Q: What does r2SCAN+SOC give for Zr3SnH in Pm-3m?
A: The mean atomic volume is 18 Å^3/atom.

Task: estimate the TM result for Ti2Ta5Mo in I4/mmm.
Answer: mean atomic volume 17 Å^3/atom

Task: estimate the r2SCAN result for HfCu5Al4 in P4/mmm.
Answer: mean atomic volume 14 Å^3/atom

Task: estimate the PBEsol result for SrZn2F6 in P-31m (+2% [1-100] uniaxial strain).
Answer: mean atomic volume 14 Å^3/atom

Task: estimate the AM05 result for Pb4SSe2Te in P4/mmm (+0.5% biaxial strain in the (001) plane).
Answer: mean atomic volume 30 Å^3/atom

Task: estimate the HISS result for ordered ZnGa0.5Al0.5 in C2/m (pressurized to 16 GPa).
Answer: mean atomic volume 14 Å^3/atom

Q: What does MS0 give for Cs2KCl3 in P-3m1?
A: The mean atomic volume is 39 Å^3/atom.

Q: What does r2SCAN-L give for BeHgZn2S4 in R3m?
A: The mean atomic volume is 20 Å^3/atom.

Q: What does MACE-MPA-0 (machine-learned potential) give for FeNi4 in Immm?
A: The mean atomic volume is 11 Å^3/atom.

Q: What does PBEsol give for Mg6Hf2ZrIn3 in C2/m (at 4 GPa)?
A: The mean atomic volume is 20 Å^3/atom.

Task: estimate the r2SCAN+rVV10 result for HRhS2 in Pmn2_1.
Answer: mean atomic volume 16 Å^3/atom

Q: What does PBEsol give for HfGaSb in P4/nmm?
A: The mean atomic volume is 21 Å^3/atom.

Task: estimate the r2SCAN result for AlSiP in R3m (biaxially strained by +0.75% in the (11-20) plane).
Answer: mean atomic volume 21 Å^3/atom

Task: estimate the r2SCAN result for RuNiMgGa in F-43m.
Answer: mean atomic volume 13 Å^3/atom

Q: What does HSE06 give for RhCu8 in I4/mmm?
A: The mean atomic volume is 12 Å^3/atom.

Task: estimate the optB86b-vdW result for Ag3TeO4F in P-43m.
Answer: mean atomic volume 16 Å^3/atom

Experimentally, Ba3P2O8 (R-3m) has a volume of 14.54 Å³/atom (diffraction).
Q: What does r2SCAN give for mazorite (Ba3P2O8)?
A: The mean atomic volume is 15 Å^3/atom.

Q: What does PBEsol give for HfNiGa in I4mm?
A: The mean atomic volume is 15 Å^3/atom.

Q: What does PBEsol give for InGaAl2N4 in P-42m (+1.6% biaxial strain in the (110) plane)?
A: The mean atomic volume is 12 Å^3/atom.

Task: estimate the PBEsol result for LiBaAs in P-6m2.
Answer: mean atomic volume 26 Å^3/atom

Q: What does r2SCAN give for ZrMo3CN3 in P3m1?
A: The mean atomic volume is 11 Å^3/atom.

Task: estimate the PET-OMat-S (machine-learned potential) result for ScTeSe in P1.
Answer: mean atomic volume 25 Å^3/atom

Task: estimate the AM05 result for Sc2TiRu3Si3 in Amm2.
Answer: mean atomic volume 15 Å^3/atom

Task: estimate the MACE-MPA-0 (machine-learned potential) result for ordered InP0.2Sb0.8 in R3m (biaxially strained by -1.5% in the (0001) plane).
Answer: mean atomic volume 33 Å^3/atom

In the lab, Ca3SnO (Pm-3m) shows a volume of 22.59 Å³/atom (diffraction).
Task: estimate the r2SCAN0 result for inverse perovskite Ca3SnO.
Answer: mean atomic volume 22 Å^3/atom

Q: What does HSE06 give for NbRu2Pt in P4/mmm?
A: The mean atomic volume is 15 Å^3/atom.

Task: estimate the vdW-DF3-opt1 result for NbMoV2C2 in P4mm.
Answer: mean atomic volume 12 Å^3/atom

Task: estimate the LDA result for MgPb2Se3 in P-3m1 (-2.4% biaxial strain in the (0001) plane).
Answer: mean atomic volume 24 Å^3/atom

Q: What does BEEF-vdW give for ordered Hg0.6Zn0.4Te in I-4m2 (-2.4% [001] uniaxial strain)?
A: The mean atomic volume is 35 Å^3/atom.

Task: estimate the r2SCAN result for TaIr2In in I4/mmm.
Answer: mean atomic volume 16 Å^3/atom

Task: estimate the r2SCAN result for NbNiSn in P6_3/mmc.
Answer: mean atomic volume 16 Å^3/atom

Q: What does WC give for K4Na2AsP in P-6m2?
A: The mean atomic volume is 31 Å^3/atom.